Simulation summary

With RS-DDH, we obtain for C20H12F2N4O4 (space group C2/c) (+1.5% (100) biaxial strain, out-of-plane dimension fixed) a computed smallest direct gap of 3.776 eV. With HSE06, we obtain for BaFePtP2 (space group F222) (-3% uniaxial deformation along [110]) (remark: doubtful: it relaxed to a cell whose proportions differ from the given one's by over 8%) a density of states within about 0.4 eV of the Fermi level of 0.362 states/eV per atom, a largest spin moment on one atom of 3.199 μB, an energy relative to the unstrained cell of 4.146 meV/atom and a uniaxial stress, positive in tension of -2.127 GPa. Calculations on LuHI2 (space group P63/mmc) (+1.6% uniaxial strain along [11-20], other dimensions held) with HLE17 yield a computed smallest direct gap of 4.356 eV. With r²SCAN, we obtain for MgCN2 (space group R-3m) (under biaxial strain of -0.5% in the (11-20) plane) (remark: doubtful) a mean electron mass of 0.95 electron masses. Calculations on SiBi4Se7 (space group P-3m1) with rVV10 yield an elastic constant C33 of 49.79 GPa, an elastic constant C44 of 26.01 GPa and a Poisson's ratio (Hill average) of 0.250. Calculations on ordered Hg0.25Zn0.75S0.5Se0.5 (space group Pmm2) with HSE12s yield a transverse speed of sound in a polycrystal of 2.201 km/s and an elastic Debye temperature of 258.4 K. Calculations on Pb2SiGe2 (space group R3m) with PET-OMat-S (machine-learned potential) (remark: without LO-TO splitting) yield a top optical phonon of 353 cm⁻¹. With PBEsol, we obtain for ordered Sr0.25Ca0.75HfSb2 (space group R-3m) a density of states within about 0.4 eV of the Fermi level of 0.258 states/eV per atom. With HSE06, we obtain for BaNiPdP4 (space group I-4m2) (-1.5% uniaxial deformation along [100]) a density of states within about 0.2 eV of the Fermi level of 0.227 states/eV per atom, an energy relative to the unstrained cell of 0.578 meV/atom and a uniaxial stress, positive in tension of -0.829 GPa. With PBEsol, we obtain for Nb2Ge (space group I4/mmm) an elastic Debye temperature of 422.1 K. Calculations on ordered CsMg0.5Cd0.5Sb0.75As0.25 (space group Fmm2) (at 0.5 GPa) with HSE06 yield a computed band gap of 0.87 eV. With GFN1-xTB (tight binding), we obtain for W (space group Fm-3m) a volume of 16.9 Å³ per atom. In the lab, W (Im-3m) shows a volume of 15.85 Å³/atom (298 K, diffraction). With PET-MAD-S 1.6 (machine-learned potential), we obtain for PbCdSn2Se4 (space group P2) an energy of formation of -0.53 eV per atom. With PBEsol, we obtain for VSiO2 (space group R-3m) an energy of formation of -1.81 eV per atom. With SevenNet-0 (machine-learned potential), we obtain for Ba2Mg2PBiO (space group Cm) an energy of formation of -1.36 eV per atom. Calculations on VMo3SSe7 (space group Pm) with GFN1-xTB (tight binding) (remark: doubtful: it relaxed to a cell whose proportions differ from the given one's by over 8%) yield a volume of 18.7 Å³ per atom.